trigonal hafnium niobium nitride (HfNb<sub>2</sub>N<sub>3</sub>) (P-3m1) was studied in DFT-PBEsol, where its DOS within ~0.2 eV of E<sub>F</sub> equals 0.406 states/eV per atom.
tetragonal barium lead tin oxide (Ba<sub>2</sub>PbSnO<sub>6</sub>) (P4/mmm) was studied in WC (remark: doubtful), where its DOS within ~0.2 eV of E<sub>F</sub> equals 0.093 states/eV per atom.
Within DFT-PBEsol, tetragonal intermetallic TaZrCu (I4mm) is found to have a DOS within ~0.2 eV of E<sub>F</sub> of 0.926 states/eV per atom, a shear modulus (VRH average) of 33.57 GPa, a VRH Young's modulus of 93.68 GPa, a single-crystal elastic constant C11 of 177.7 GPa, a single-crystal elastic constant C12 of 128.5 GPa and a single-crystal elastic constant C13 of 126.2 GPa.
fcc Fe (Fm-3m) was studied in DFT (LDA) (remark: not the ground state), where its DOS within ~0.2 eV of E<sub>F</sub> equals 1.813 states/eV per atom, its avg. Fermi velocity v<sub>F</sub> equals 3.459 10⁵ m/s and its maximum atom-resolved spin moment equals 0.000 μB. In experiments on it, the ordered moment is 0.7 μB (γ, for Fe, neutron diffraction).
Within DFT (LDA), cubic ordered Si<sub>0.5</sub>Sn<sub>0.5</sub> (Pm-3m) is found to have a DOS within ~0.2 eV of E<sub>F</sub> of 0.522 states/eV per atom, an avg. Fermi velocity v<sub>F</sub> of 14.54 10⁵ m/s and a total energy with respect to the C222 structure of 208.1 meV/atom.
monoclinic hafnium vanadium selenide (HfVSe<sub>4</sub>) (P2/m) (-0.75% equibiaxial strain in (100)) was studied in DFT-PBEsol (remark: doubtful: the average over energy may be far from the value at the Fermi level itself, and can even change the other way), where its DOS within ~0.2 eV of E<sub>F</sub> equals 0.449 states/eV per atom and its spin polarisation of the electronic states near the Fermi level equals 65.98 %.
WP (P63mc) was studied in DFT-PBEsol, where its DOS within ~0.2 eV of E<sub>F</sub> equals 0.655 states/eV per atom.
Sn3PbSi (R3m) was studied in DFT-PBE, where its DOS within ~0.2 eV of E<sub>F</sub> equals 0.166 states/eV per atom.
Within DFT (LDA), tetragonal intermetallic FeCo<sub>4</sub> (I4/mmm) (uniaxial [100] strain of +1%) is found to have a DOS within ~0.2 eV of E<sub>F</sub> of 1.108 states/eV per atom, a spin polarisation of the electronic states near the Fermi level of -45.56 % and a maximum atom-resolved spin moment of 2.443 μB.
Within DFT (LDA), monoclinic tantalum tungsten carbide (TaWC<sub>2</sub>) (C2/m) (-1.5% equibiaxial strain in (001)) is found to have a DOS within ~0.2 eV of E<sub>F</sub> of 0.347 states/eV per atom, an energy relative to the unstrained structure of 11.33 meV/atom and a half-trace of the in-plane stress tensor (compression negative) of -11.71 GPa.
tetragonal intermetallic TiZrCu (I4mm) (at the lattice parameters of HfZrCu) was studied in DFT-r2SCAN, where its DOS within ~0.2 eV of E<sub>F</sub> equals 0.613 states/eV per atom and its avg. Fermi velocity v<sub>F</sub> equals 3.112 10⁵ m/s.
rocksalt CrN (Fm-3m) was studied in DFT-PBE (remark: not the ground state), where its DOS within ~0.2 eV of E<sub>F</sub> equals 1.143 states/eV per atom, its avg. Fermi velocity v<sub>F</sub> equals 2.146 10⁵ m/s, its spin polarisation of the electronic states near the Fermi level equals 72.23 %, its shear modulus (VRH average) equals 104.1 GPa, its VRH Young's modulus equals 266.3 GPa and its single-crystal elastic constant C11 equals 371.9 GPa. In experiments on it, the Young's modulus is 400 GPa (298 K). In experiments on CrN (Fm-3m), the C11 is 540 GPa (film, X-ray diffraction strain analysis of a polycrystalline coating).